Calculated properties

We ran r2SCAN meta-GGA on CaSiN2 in Cmce and found that its computed band gap is 2.6 eV. Experimentally, CaSiN2 (Pbca) has an optical gap of 4.5 eV (at an unstated temperature, by diffuse reflectance).
When K2SnCl2I4 in C2/m is calculated with GW (G0W0@PBEsol), the computed band gap is 2.3 eV.
We ran HSE06+D3(BJ) on rhombohedral BSe in #166 and found that its computed band gap is 2.7 eV.
When rhombohedral Mg₂Zn₃STe₄ in #160 is calculated with DFT-LDA, the computed band gap is 0.5 eV.
When Mo2ZrN in Cmmm (on the lattice of Hf2ZrN) is calculated with rMS-RPBEl, the computed band gap is 0.0 eV.
We ran SCAN+rVV10 on monoclinic HfMoS₄ in #6 and found that its computed band gap is 0.0 eV.
When trigonal ScCu₃Ga₂O₆ in #164 is calculated with HSE06 hybrid DFT, the computed band gap is 2.5 eV.
When monoclinic Ca₄Mg₂SbAsBi₂ in #8 is calculated with HSE06 hybrid DFT, the computed band gap is 0.9 eV.
We ran r2SCAN meta-GGA on monoclinic CsRb₂InBr₃Cl in #6 and found that its computed band gap is 3.6 eV.
We ran r²SCAN+D3(BJ)-ATM on orthorhombic Ta₂O₅ in #65 and found that its computed band gap is 2.7 eV. When Ta2O5 (phase not stated) is measured, the band gap is 4.0 eV (n-type).
We ran HLE17 on orthorhombic Ag₂CdSiS₂Se₂ in #42 and found that its computed band gap is 1.4 eV.
We ran optB88-vdW on Au3SF2 in Immm and found that its computed band gap is 0.0 eV.
When trigonal ZrSn₂S₃Se₃ in #156 (-0.75% uniaxial strain along [11-20]) is calculated with HSE06+D3(BJ), the computed band gap is 1.2 eV.
When Sc2Pt3Zn in P-3m1 is calculated with HISS+SOC, the computed band gap is 0.0 eV.
When trigonal CdZn₇S₆Se₂ in #156 is calculated with DD-RSH-CAM, the computed band gap is 3.1 eV.
When LaCoAl5 in P4/mmm (at 6 GPa) is calculated with N12-SX, the computed band gap is 0.0 eV.
When tetragonal Mg₄SeTe₃ in #121 (+0.8% biaxial strain in the (001) plane) is calculated with DD-RSH-CAM+SOC, the computed band gap is 3.4 eV.
When orthorhombic Ga₂AlPSb₂ in #44 is calculated with HSE06 hybrid DFT, the computed band gap is 0.9 eV.
When rhombohedral Sr₂PdCu in #160 is calculated with HSE06 hybrid DFT, the computed band gap is 0.0 eV.
When tetragonal Ag₃BiS₄ in #121 is calculated with DFT-LDA, the computed band gap is 0.0 eV.
We ran OFR2 on hexagonal YScB₄ in #191 and found that its computed band gap is 0.0 eV.
When rhombohedral Ag₂SnSb₂ in #166 is calculated with LDA (VWN), the computed band gap is 0.0 eV.
We ran DFT (PBEsol) on orthorhombic Nb₂Al in #69 and found that its computed band gap is 0.0 eV. Experimentally, Nb2Al (P42/mnm) has a band gap of 0 eV (a metal, no gap).
When tetragonal OsAgO₄ in #82 is calculated with r2SCAN meta-GGA (remark: doubtful: it relaxed to a cell whose proportions differ from the given one's by over 8%), the computed band gap is 0.0 eV.
We ran DFT (PBEsol) on orthorhombic HfZr₂Ru₃Fe₃Si₃ in #44 and found that its computed band gap is 0.3 eV.
We ran rev-vdW-DF2 on tetragonal Sc₂HfZn in #123 and found that its computed band gap is 0.0 eV.
When rhombohedral KNbO₃ in #160 is calculated with vdW-DF2, the computed band gap is 2.4 eV.
We ran HSE06 hybrid DFT on Nb4Mn in I4/m (+3% biaxial strain in the (001) plane, other dimensions held) and found that its computed band gap is 0.0 eV.
We ran HSE06 hybrid DFT on monoclinic Ca₂O₂Cl₃ in #12 (-1% uniaxial strain along [100]) and found that its computed band gap is 0.0 eV.
When normal spinel MgAl₂O₄ (+2% uniaxial strain along [110]) is calculated with HISS, the computed band gap is 8.2 eV.
We ran optB86b-vdW on orthorhombic Al₃BP₃As in #25 (+0.75% biaxial strain in the (001) plane) and found that its computed band gap is 0.8 eV.
We ran r2SCAN meta-GGA on cubic Mg₄TiSiO₈ in #216 and found that its computed band gap is 5.1 eV.